r2SCAN run on orthorhombic Co3Ga2Ge (Cmmm) finished: volume = 11.7 Å³ per atom
r2SCAN run on monoclinic Pd6Ag3As (C2/m), spin-restricted finished: volume = 15.8 Å³ per atom
r2SCAN run on LiPd5 (C2/m) finished: volume = 14.5 Å³ per atom
r2SCAN run on cubic Li2AgIn (F-43m) finished: volume = 17.5 Å³ per atom; vs lab value: volume 17.74 Å³/atom (diffraction)
r2SCAN run on orthorhombic Zr3Co3Al (Cmcm) finished: volume = 16.0 Å³ per atom
r2SCAN run on cubic Pd6AuTe (Fm-3m) finished: volume = 16.0 Å³ per atom
r2SCAN run on hexagonal Gd6FeBi2 (P-62m) finished: volume = 29.1 Å³ per atom; vs lab value: volume 28.43 Å³/atom (170 K, diffraction)
r2SCAN run on orthorhombic SrLuCuS3 (Cmcm) finished: volume = 21.1 Å³ per atom; vs lab value: volume 21.15 Å³/atom (298 K, diffraction)
r2SCAN run on orthorhombic Y2HfN3 (Immm) finished: volume = 13.4 Å³ per atom
r2SCAN run on Mg2Ge3O8 (P4332) finished: volume = 10.8 Å³ per atom
HSE06+D3 run on orthorhombic Li2SiOS2 (Cmc21) finished: volume = 15.5 Å³ per atom
r2SCAN+U run on ZrWO4 (P2/c) finished: volume = 12.2 Å³ per atom
r2SCAN run on pyrite-type Ir3Te8 (R-3) finished: volume = 25.0 Å³ per atom
r2SCAN+rVV10 run on rhombohedral CdZnTe2 (R3m) finished: volume = 31.5 Å³ per atom
r2SCANh run on monoclinic Cu2CdSiTe3S (Cm) finished: volume = 25.5 Å³ per atom
r2SCAN run on tetragonal Mg5RhPb (P4/mmm) finished: volume = 21.1 Å³ per atom